DFT results

zinc-blende CoO | r2SCAN | calculated band gap 0.65 eV
trigonal intermetallic Nb4W2Mo3 in P-3m1, (10-12)-oriented surface | r2SCAN | surface energy 3.29 J/m2
rhombohedral CaHf(BO3)2 in R-3 | PBE0 | electronic permittivity 3.05 | lowest optical vibration at Γ 158 cm⁻¹ | highest vibration at Γ, with the longitudinal shift 1420 cm⁻¹
CaFe2O4-type BaLa2O4, temperature: 300, mass of: Ba, mass: 40.0 | Boltzmann equation in r2SCAN, with Ba's mass set to 40 | mean lattice thermal conductivity at 300 K by the Boltzmann equation in r2SCAN, with one element's mass changed 2.02 W/(m K) | lattice thermal conductivity in its best direction at 300 K by the Boltzmann equation in r2SCAN, with one element's mass changed 3.14 W/(m K) | lattice thermal conductivity in its worst direction at 300 K by the Boltzmann equation in r2SCAN, with one element's mass changed 1.43 W/(m K) | ratio of the best direction's lattice thermal conductivity to the worst's at 300 K by the Boltzmann equation in r2SCAN, with one element's mass changed 2.20 | mean lattice thermal conductivity with one isotope of each element at 300 K by the Boltzmann equation in r2SCAN, with one element's mass changed 2.02 W/(m K) | mean width of the phonons, as a share of their frequency, at 300 K by the Boltzmann equation in r2SCAN, with one element's mass changed 5.61 %
monoclinic iridium aluminum silicide IrAl2Si2 in C2/m | r2SCAN, harmonic | lowest optical phonon at Γ (negative if imaginary) by r2SCAN 73 cm⁻¹ | highest phonon at Γ without the LO shift by r2SCAN 439 cm⁻¹ | lowest phonon among the waves that double the cell (negative if imaginary) by r2SCAN 49 cm⁻¹ | most imaginary phonon (negative, or 0 if there is none) by r2SCAN 0 cm⁻¹ | top of the phonon spectrum by r2SCAN 453 cm⁻¹ | mean phonon frequency by r2SCAN 245 cm⁻¹
monoclinic Sc3Se2S2 in C2/m, (3 1 -1)-oriented surface | r2SCAN | work function 3.80 eV
tetragonal Ag2CdSiTe4 in I-4, temperature: 300 | r2SCAN+rVV10 | lattice thermal conductivity in its best direction at 300 K by the Boltzmann equation in r2SCAN 0.79 W/(m K) | mean lattice thermal conductivity with one isotope of each element at 300 K by the Boltzmann equation in r2SCAN 0.78 W/(m K) | share of the heat-carrying phonons' scattering that is by four-phonon collisions at 300 K by the Boltzmann equation in r2SCAN 30.0 % | free path beyond which half of the heat is carried at 300 K by the Boltzmann equation in r2SCAN 37.5 nm | lattice thermal conductivity along a at 300 K by the Boltzmann equation in r2SCAN 0.79 W/(m K) | lattice thermal conductivity along b at 300 K by the Boltzmann equation in r2SCAN 0.79 W/(m K)
orthorhombic intermetallic K2SnBi in Pbcm, wavelength: 633, thickness: 10 | r2SCAN, from the optical spectrum | plasma energy of the free electrons 2.19 eV
monoclinic CaYO2(O2) in Cm | HSE06 | calculated band gap 2.13 eV
orthorhombic intermetallic Pr2NiSn6 in Cmmm | r2SCAN, with independent particles | film's extinction coefficient k at 365 nm 3.03 | film's refractive index n at 365 nm 2.55
orthorhombic barium bismuth oxide Ba5Bi2O2 in Ima2, (1 0 0)-oriented surface | r2SCAN | surface energy 0.39 J/m2
Cu2HgIn2 in P4/mbm | r2SCAN | density 9.93 g/cm³ | energy above competing phases 138 meV/atom | cohesive energy 2.52 eV/atom | states at Fermi level 0.34 per eV per atom
MgCN2 in R-3m | HSE06 | calculated least direct gap 5.87 eV | density 2.45 g/cm³ | energy above competing phases -267 meV/atom
LaTh3N4 in Cmmm | r2SCAN | shear modulus 87 GPa | Young's modulus 222 GPa
monoclinic intermetallic La2Ag3Zn in Cm | r2SCAN | density 7.74 g/cm³ | energy above competing phases 1 meV/atom | cohesive energy 3.32 eV/atom | states at Fermi level 0.78 per eV per atom
hexagonal lutetium zinc nitride LuZn3N3 in P6_3/mmc | r2SCAN | volume 12.0 Å³/atom
tetragonal barium iridium oxide Ba3IrO7 in P4/mbm | r2SCAN (remark: the magnetic order is undecided) | net magnetic moment 0.09 μB/atom
cubic aluminum germanide Al3Ge in Pm-3m | r2SCAN | net magnetic moment 0.00 μB/atom
cubic intermetallic DyGa3 in Pm-3m | r2SCAN | volume 18.9 Å³/atom; vs expt.: volume = 19.48 Å³/atom (diffraction)
Mg4TiN4 in P-1 | Boltzmann equation in the hybrid HSE06 | share of the lattice thermal conductivity that is tunnelling between modes at 300 K by the Boltzmann equation in HSE06 4.77 % | ratio of the best direction's lattice thermal conductivity to the worst's at 300 K by the Boltzmann equation in HSE06 1.23 | lattice thermal conductivity in its worst direction at 300 K by the Boltzmann equation in HSE06 11.83 W/(m K) | mean width of the phonons, as a share of their frequency, at 300 K by the Boltzmann equation in HSE06 1.17 % | mean lattice thermal conductivity in HSE06 at 300 K 12.9 W/(m K)
tetragonal indium selenide In8Se in I4/mmm | r2SCAN, for the best-conducting or the mean polarisation | energy of the lowest plasmon for the best-conducting or the mean polarisation 11.67 eV
orthorhombic Bi3GeS6 in Cmc2_1 | r2SCAN+rVV10 | formation energy -0.33 eV/atom
In3PTe3 in Pmn21, start: HSE06, carriers: holes | G₀W₀@HSE06, with spin-orbit coupling where it matters, at 300 K | density-of-states mass of the holes by G0W0 0.67 mₑ
monoclinic Ga5As3Te3 in Cm, temperature: 300 | Boltzmann equation in r2SCAN+rVV10 | mean lattice thermal conductivity at 300 K by the Boltzmann equation in r2SCAN 8.11 W/(m K) | lattice thermal conductivity in r2SCAN with dispersion forces at 300 K in the worst direction 7.25 W/(m K) | ratio of the lattice thermal conductivity in r2SCAN with dispersion forces at 300 K in the best direction to that in the worst 1.21 | mean width of the phonons, as a share of their frequency, in r2SCAN with dispersion forces at 300 K 0.7 % | share of the lattice thermal conductivity that is tunnelling between modes at 300 K by the Boltzmann equation in r2SCAN 0.83 %
rhombohedral lutetium bismuth oxide LuBiO3 in R3c | HSE06 | calculated least direct gap 4.38 eV
double perovskite LiLa2MoO6 | Meep, on r2SCAN+U with the gap of HSE06 | wire-grid extinction ratio at 365 nm 0.4 dB | wire-grid transmittance at 365 nm 96 %
rhombohedral hafnium aluminum carbide Hf2Al4C5 in R-3m | r2SCAN | spin polarisation of the current, negative for the minority spin 0.00 % | lowest plasma frequency of any direction 1.05 eV | highest plasma frequency of any direction 2.76 eV | resistivity times mean free path 41.2 10⁻¹⁶ Ω m² | resistivity times mean free path, along the best axis 31.2 10⁻¹⁶ Ω m² | resistivity times mean free path, along the worst axis 115.4 10⁻¹⁶ Ω m²
tetragonal PbBi2Nb2O9 | r2SCAN, without spin-orbit coupling, over all directions | mean electron effective mass 0.48 m_e
rock-salt CaPo, temperature: 300, grain: 50, mass of: Ca, mass: 137.3 | Boltzmann equation in r2SCAN, with Ca's mass set to 137.3 | mean lattice thermal conductivity at 300 K by the Boltzmann equation in r2SCAN, with one element's mass changed 6.25 W/(m K) | lattice thermal conductivity in its best direction at 300 K by the Boltzmann equation in r2SCAN, with one element's mass changed 6.25 W/(m K) | lattice thermal conductivity in its worst direction at 300 K by the Boltzmann equation in r2SCAN, with one element's mass changed 6.25 W/(m K) | ratio of the best direction's lattice thermal conductivity to the worst's at 300 K by the Boltzmann equation in r2SCAN, with one element's mass changed 1.00 | mean lattice thermal conductivity with one isotope of each element at 300 K by the Boltzmann equation in r2SCAN, with one element's mass changed 6.31 W/(m K) | mean width of the phonons, as a share of their frequency, at 300 K by the Boltzmann equation in r2SCAN, with one element's mass changed 1.25 %
trigonal strontium bismuth telluride Sr2Bi2Te5 in P-3m1 | r2SCAN+rVV10 | bulk modulus 32 GPa
KScS2 in R-3m, (10-17) surface | r2SCAN+rVV10 | surface energy 0.60 J/m2
tetragonal ZnAl2GeN4 in I-42m | r2SCAN's bands fitted to HSE06's (with spin-orbit coupling) | band gap of the bands used, in HSE06 with spin-orbit coupling 4.24 eV